GGA-PBEsol gives BiNiO4 [I4_1md, #109] a mean atomic volume of 11.6 A^3/atom. BLYP gives Pb5SSe4 [Immm] a mean atomic volume of 32.0 A^3/atom. HSE gives Al3NiTi2 [P6_3/mmc, #194] (remark: doubtful) a mean atomic volume of 14.8 A^3/atom. GGA-PBEsol predicts that MgScRhPd [F-43m] has a mean atomic volume of 15.8 A^3/atom. GGA-PBEsol predicts that AlGa3La [I4mm, #107] has a mean atomic volume of 20.2 A^3/atom. GGA-PBEsol predicts that Hf3Co2Ge3 [Cmcm] has a mean atomic volume of 15.6 A^3/atom. PET-MAD-S 1.6 (machine-learned potential) predicts that SnW3V2 [Cmmm, #65] has a mean atomic volume of 15.7 A^3/atom. SevenNet-0 (machine-learned potential) gives Sr3HfFeRuO9 [P3m1] a mean atomic volume of 13.1 A^3/atom. r²SCAN predicts that Sn3Ga12Sb6TeS2 [Fmm2, #42] has a mean atomic volume of 27.8 A^3/atom. r²SCAN predicts that AuK [Pm-3m, #221] has a mean atomic volume of 30.3 A^3/atom. PET-OMAD-S (machine-learned potential) gives MoO3 [P4/nmm, #129] a mean atomic volume of 14.1 A^3/atom. In experiments on MoO3 (Pnma), the volume is 12.69 Å³/atom (diffraction). PET-OMat-S (machine-learned potential) gives AlIn4As3Sb2 [R3m, #160] a mean atomic volume of 31.1 A^3/atom. SevenNet-0+D3(BJ) (machine-learned potential) gives orthorhombic BaGeO3 a mean atomic volume of 17.3 A^3/atom. HSE gives ZnHgMg2Se3S [Cm, #8] a mean atomic volume of 25.3 A^3/atom. r²SCAN predicts that Nb2Ag2Se5S [Amm2, #38] has a mean atomic volume of 20.7 A^3/atom. r2SCAN+rVV10 gives RbCl2F [P4/mmm] a mean atomic volume of 26.1 A^3/atom. GGA-PBEsol predicts that AlAu4Pd [Amm2, #38] has a mean atomic volume of 16.1 A^3/atom. GGA-PBEsol predicts that SrSeO3 [P21/m] has a mean atomic volume of 15.0 A^3/atom. Measurements on it find a volume of 15.29 Å³/atom (295 K, diffraction). HSE gives CdNa2SiSe2S2 [C2, #5] a mean atomic volume of 23.0 A^3/atom. rev-vdW-DF2 predicts that ZrSHBr [R3m, #160] has a mean atomic volume of 17.9 A^3/atom. GGA-PBEsol predicts that Mg3Si2 [P4/mbm, #127] has a mean atomic volume of 18.9 A^3/atom. PET-OMAD-S (machine-learned potential) predicts that AuPt [P6_3/mmc, #194] has a mean atomic volume of 15.9 A^3/atom. MEAM (force field) gives Ni4Co2Mn [Cm, #8] a mean atomic volume of 11.2 A^3/atom. SevenNet-l3i5 (machine-learned potential) predicts that Co4MoTa5 [P4/mmm, #123] has a mean atomic volume of 14.9 A^3/atom.